formula; space group; case; measured; functional; remark; computed smallest direct gap [eV]
Rb2Ag2ThS4; C2/m; -; -; HSEsol; -; 2.322
SnHfS2Se2; P3m1; on the lattice of SnPtS2Se2; -; vdW-DF-cx; -; 1.226
Cs₂PtF₂Br₂; Pmm2, no. 25; -; -; DD-r2SCANH; -; 5.644
BiInS3; P21/m; -0.8% biaxial strain in the (010) plane; BiInS3 (Pnma): band gap 1.3 eV (film, 500 nm, optical absorption); r2SCAN+D4+SOC; -; 1.319
LuFCl₂; C2/c, no. 15; -; -; HSE06; -; 6.403
Sb₃O₄I; P4/mmm, no. 123; -; -; LAK; -; 1.936
CdMg₇S₅Se₃; P3m1, no. 156; -; -; r2SCAN; -; 2.852
Cd₄HgS₄Te; Imm2, no. 44; -; -; DD-r2SCANH+SOC; -; 1.205
BaTiNb₂O₈; P-3m1, no. 164; +1.5% uniaxial strain along [11-20]; -; HSE06; -; 4.521
TiSi₃O₈; P2/m, no. 10; -; -; HSE06; -; 2.788
Cs2SeI4; I4/mmm; +1.2% biaxial strain in the (001) plane; -; DD-RSH-CAM; -; 3.698
Ga₇As₆Sb; R3m, no. 160; -; -; r2SCAN50+SOC; -; 2.355
In5AlSb6; R3; -; -; HSE06; -; 0.573
MgZn6Se5Te2; R3m; -; -; r2SCANh+SOC; -; 1.039
K₃NaMoWO₈; P3m1, no. 156; +1% uniaxial strain along [11-20]; -; PBEsol; doubtful: the cells may differ in a second way, such as a distortion that only some of them made, so their differences needn't come from the stated change; 4.622
Cd3Mg2S4Se; R3m; -; -; DD-RSH-CAM+SOC; -; 2.566